DFT results

r²SCAN run on KBaSiTe3 in C2/m, (11-1) surface finished: surface energy = 0.31 J/m2
r²SCAN run on TiPd4Zn3(1 0 0) in P21/m finished: electron work function = 4.66 eV
r²SCAN run on Mg3W2O10 in Pbcn (remark: the magnetic order is undecided) finished: maximum magnetic moment on an individual atom = 0.84 μ_B, magnetization = 0.14 T, FM stabilisation energy against the most favourable competing order = 0.0 meV per magnetic atom
r²SCAN run on ZB InP, element: P finished: average P 2p3/2 screening shift = 0.31 eV
r²SCAN run on LaYTi2S6 in P21/m finished: theoretical band gap Eg = 0.36 eV
r²SCAN+rVV10 run on MgRh3B in Pm-3m finished: volume per atom = 13.4 Å3/atom
r²SCAN run on TaGe2 in P6222 finished: formation energy = -0.20 eV atom⁻¹
r²SCAN run on K2Na2GaVN4 in P21/c (remark: with most of the surface rearranged) finished: mean specific surface energy of the Wulff polyhedron = 0.74 J/m2, surface area fraction of the dominant form on the equilibrium crystal shape = 40 %, degree of flatness of the equilibrium particle shape = 1.14, elongation of the Wulff shape = 1.49, sphericity of the Wulff shape = 0.90, formation energy of a 5 nm nanoparticle = -0.436 eV atom⁻¹
HSE run on SrNb2Se4 in Pbcm finished: theoretical minimum vertical gap between the valence and conduction bands = 1.20 eV, theoretical band gap with SOC = 1.07 eV
r²SCAN run on Ni25Si9(10-12) in P-3, no spin finished: surface energy = 2.32 J/m2
r²SCAN+U run on CuMgVO4 in Cmcm finished: rigidity modulus = 54 GPa, Young's modulus E = 141 GPa
r²SCAN+rVV10 run on Pb7GdTh8SeCl47 in P1 finished: volume per atom = 28.1 Å3/atom
r²SCAN run on ZrNTe in R-3m finished: mass density = 6.03 g/cm^3, energy relative to competing phases = 52 meV atom⁻¹, cohesive energy per atom = 5.57 eV atom⁻¹, Fermi-level density of states = 0.41 per eV per atom
r²SCAN run on RbBa7Hf8N16 in Amm2 finished: mass density = 7.78 g/cm^3, energy relative to competing phases = 44 meV atom⁻¹, cohesive energy per atom = 5.94 eV atom⁻¹, Fermi-level density of states = 0.31 per eV per atom
r²SCAN+rVV10 run on HfTaSe4 in P21/m finished: exfoliation energy normalised by in-plane area = 22.0 meV/Å^2
r²SCAN run on TaVAuC in P-3m1 finished: maximum magnetic moment on an individual atom = 0.59 μ_B, magnetization = 0.00 T, abs(P(EF)) = 0.00 %, FM stabilisation energy against the most favourable competing order = -14.4 meV per magnetic atom
r²SCAN+rVV10 run on PdSiSe(0 1 0) in Pca21 finished: surface energy = 0.71 J/m2
r²SCAN+rVV10 run on KY2CuS4 in Cmcm finished: volume per atom = 22.4 Å3/atom; vs experimental value: volume = 22.50 Å³/atom (diffraction)
r²SCAN run on Si2ON2 in Imm2 finished: formation energy = -1.80 eV atom⁻¹; vs experimental value: Si2ON2 (sinoite, Cmc21): formation enthalpy = -925 kJ/mol (298.15 K)
r²SCAN+U+rVV10 run on ordered W0.5Mo0.5O3 in Pmn21 finished: total magnetic moment per atom = 0.00 μ_B/atom
r²SCAN run on W3TcAs8 in C2/m (remark: with spin-orbit coupling) finished: energy relative to competing phases = 51 meV atom⁻¹
r²SCAN run on Pb8Cd(BO3)6 in R-3 finished: rigidity modulus = 12 GPa, Young's modulus E = 33 GPa
r²SCAN run on Y2Ru2Sn in Immm finished: volume per atom = 21.5 Å3/atom
r²SCAN run on Na4Mg4RuBi3 in P-1 finished: rigidity modulus = 14 GPa, Young's modulus E = 36 GPa
r²SCAN run on TlGaO2 in P21/m finished: mass density = 7.92 g/cm^3, cohesive energy per atom = 4.17 eV atom⁻¹
SCAN run on Sc2Al2S2F7 in I4/mmm finished: mass density = 3.12 g/cm^3, Fermi-level density of states = 0.16 per eV per atom
r²SCAN run on Ag4Zn4Sn3O12 in R3m finished: mass density = 6.54 g/cm^3, energy relative to competing phases = 53 meV atom⁻¹, cohesive energy per atom = 3.95 eV atom⁻¹
r²SCAN run on W2N3 in P-31m finished: formation energy = -0.16 eV atom⁻¹
HSEsol run on TlBaHfTaO6 in F-43m finished: theoretical minimum vertical gap between the valence and conduction bands = 2.98 eV, mass density = 9.74 g/cm^3, energy relative to competing phases = 16 meV atom⁻¹
r²SCAN+U+rVV10 run on CuGeO3 in P2/m finished: K0 = 41 GPa; vs experimental value: CuGeO3 (Pmma): bulk modulus = 40 GPa
r²SCAN+D4 run on Bi2PtO4 in Cmce finished: total magnetic moment per atom = 0.00 μ_B/atom
r²SCAN+rVV10 run on Nd3AsSe3 in I4132 (remark: 4f moments left out) finished: total magnetic moment per atom = 0.00 μ_B/atom